DFT results

[LDA] PtS4Sn (space group P2/m, monoclinic), atomically thin sheet, N = 2 layers: electron affinity = 5.12 eV
[HSE06] CdI2-type Se2Sn, atomically thin sheet, layer number N = 1: electron affinity = 5.08 eV [expt.: Se2Sn (P-3m1): electron affinity = 5.18 eV (n-type)]
[LDA] (10-10)-oriented 4H-CSi surface, hydrogen-terminated film, 8.0 Å thick: electron affinity = 2.19 eV
[PBE] (11-20)-oriented wurtzite CdS surface, film thickness 4.2 Å: electron affinity = 3.83 eV [expt.: CdS (P63mc): electron affinity = 4.5 eV (n-type)]
[r2SCAN+D3(BJ)] ordered W0.5Mo0.5Te2 (space group Cm, monoclinic), atomically thin sheet, N = 2 layers (remark: doubtful): electron affinity = 3.83 eV
[HSE06@PBE] MoS2, sheet: electron affinity = 3.71 eV
[r²SCAN] (001)-oriented pyrite-type PtSb2 surface, film thickness 13.1 Å: electron affinity = 4.65 eV
[HSE06@PBE] α-GeSe (space group Pnma, orthorhombic), atomically thin sheet, N = 4 layers: electron affinity = 3.47 eV [expt.: GeSe (Pnma): electron affinity = 4.27 eV (ionisation energy less the band gap)]
[PBEsol] (010)-oriented GeN2OSi surface (space group Cc, monoclinic), film thickness 8.5 Å: electron affinity = 4.39 eV
[PBE+D3(BJ)] BiSbSe3 (space group R3m, rhombohedral), atomically thin sheet, N = 2 layers (remark: doubtful): electron affinity = 5.04 eV
[HSE06@PBE] (010)-oriented β-NaFeO2-type MgN2Si surface, film thickness 16.2 Å: electron affinity = 2.13 eV
[PBEsol] Sr2HfZrN4 (space group C2/m), (010) surface, 8.3 Å film: electron affinity = 2.20 eV
[PBEsol] InP, (110) film, about 8 Å thick: electron affinity = 3.97 eV
[optB88-vdW] IrTaTe4, atomically thin sheet: electron affinity = 4.50 eV
[PBEsol] (11-20)-oriented ordered Ga0.6Al0.4As0.6Sb0.4 surface (space group R3m, rhombohedral), film thickness 8.3 Å: electron affinity = 4.15 eV
[optB88-vdW] BiSbSe2Te (space group R3m, rhombohedral), atomically thin sheet, N = 3 layers (remark: doubtful): electron affinity = 5.21 eV